Q: What does DFT-r2SCAN give for Sc5SeO4 (R-3m, no. 166)?
A: The V/N is 12.6 Å³/atom.

Q: What does Stillinger-Weber (force field) give for CdS (P3m1, no. 156)?
A: The V/N is 24.8 Å³/atom.
Experiment gives CdS (F-43m) a volume of 24.81 Å³/atom (diffraction).

Q: What does DFT-HSE06 give for Al2SSe2 (Cc, no. 9) (uniaxial strain ∥ [001]: +0.5%)?
A: The V/N is 24.5 Å³/atom.

Task: estimate the r2SCAN+D3(BJ) result for ordered Ga0.875Al0.125S (P3m1, no. 156) (biaxial ε∥ = -1%, (0001) plane).
Answer: V/N 21.2 Å³/atom

Task: estimate the DFT-PBEsol result for LaAg3Sb2 (P-3m1).
Answer: V/N 22.7 Å³/atom

Q: What does DFT-HSE06 give for ordered Zn0.75Hg0.25Se (Fmm2, no. 42) (Amm2-ordered)?
A: The V/N is 24.6 Å³/atom.

Task: estimate the DFT-PBEsol result for FeCo3Pd (P-1) (P-1 order with 75% unlike pairs).
Answer: V/N 11.5 Å³/atom

Q: What does DFT-r2SCAN give for CuV2O6 (P-1, no. 2) (uniaxial strain ∥ [001]: +1%)?
A: The V/N is 12.5 Å³/atom.

Q: What does DFT-PBEsol give for Pb3SnCd2Te6 (P3m1)?
A: The V/N is 30.8 Å³/atom.

Q: What does DFT-PBEsol give for La2CdZnP2O2 (P-4m2, no. 115)?
A: The V/N is 18.3 Å³/atom.

Q: What does MACE-MPA-0 (machine-learned potential) give for TiMnPd6 (P4/mmm, no. 123)?
A: The V/N is 15.3 Å³/atom.

Task: estimate the DFT-PBEsol result for FeAg2CuO4 (P2/m).
Answer: V/N 11.5 Å³/atom

Q: What does DFT-HSE06 give for K2Sb2SSe3 (P1, no. 1) (P = 6 GPa)?
A: The V/N is 25.1 Å³/atom.

Task: estimate the DFT-PBEsol result for Mg2RuH6 (Fm-3m).
Answer: V/N 7.9 Å³/atom

Task: estimate the DFT-PBEsol result for Rb2Sc2Bi2S (I4/mmm, no. 139).
Answer: V/N 32.1 Å³/atom

Q: What does MACE-MPA-0 (machine-learned potential) give for Ni3Te4 (R-3m, no. 166)?
A: The V/N is 21.1 Å³/atom.

Task: estimate the DFT (LDA) result for C4H8N10O8 (P-1, no. 2) (P = 6 GPa).
Answer: V/N 7.6 Å³/atom
In the lab, C4H8N10O8 (P-1) at ambient pressure shows a volume of 9.79 Å³/atom (296 K, diffraction).

Q: What does DFT-r2SCAN give for Cr3W6Mo2 (C2/m, no. 12)?
A: The V/N is 14.8 Å³/atom.

Task: estimate the DFT-r2SCAN result for AlB5N6 (P3m1, no. 156).
Answer: V/N 6.6 Å³/atom

Q: What does DFT-PBEsol give for WPd7 (I4/mmm, no. 139)?
A: The V/N is 14.6 Å³/atom.

Q: What does DFT-HSE06 give for Zr4V4SiGe3 (Pm, no. 6)?
A: The V/N is 16.5 Å³/atom.

Task: estimate the DFT-PBEsol result for CoGaGe (Pnma, no. 62) (biaxial ε∥ = -2.25%, (001) plane).
Answer: V/N 14.1 Å³/atom

Q: What does DFT (LDA) give for ordered MgS0.5Te0.5 (Pmc21, no. 26)?
A: The V/N is 26.7 Å³/atom.

Q: What does vdW-DF3-opt2 give for CaAsF (Cmcm, no. 63)?
A: The V/N is 18.1 Å³/atom.

Task: estimate the HISS result for CaLuSeS (P4mm, no. 99).
Answer: V/N 22.2 Å³/atom

Task: estimate the SevenNet-l3i5 (machine-learned potential) result for Y3Co2In3 (P-62m).
Answer: V/N 22.2 Å³/atom

Task: estimate the DFT-HSE06 result for GeSi4C2 (R3m, no. 160) (biaxial ε∥ = +1%, (0001) plane).
Answer: V/N 14.5 Å³/atom

Task: estimate the MS0 result for Nb3In (Pm-3n, no. 223) (biaxial ε∥ = +2%, (001) plane).
Answer: V/N 18.9 Å³/atom
When unstrained Nb3In (Pm-3n) is measured, the volume is 18.64 Å³/atom (diffraction).

Task: estimate the PET-OMat-S (machine-learned potential) result for SrAuNi4 (P-6m2, no. 187).
Answer: V/N 16.0 Å³/atom

Task: estimate the r2SCAN+D3(BJ) result for ε-Ti2N (P42/mnm, no. 136).
Answer: V/N 12.1 Å³/atom
Experimentally, Ti2N (P42/mnm) has a volume of 12.37 Å³/atom (diffraction).

Task: estimate the r2SCAN+rVV10 result for C12H12CrO6 (R3, no. 146) (P = 1 GPa).
Answer: V/N 9.0 Å³/atom
When C12H12CrO6 (R3) at ambient pressure is measured, the volume is 10.30 Å³/atom (293 K, diffraction).

Q: What does DFT-PBEsol give for ordered Tl2Se2.5Te0.5 (I4/m, no. 87)?
A: The V/N is 26.7 Å³/atom.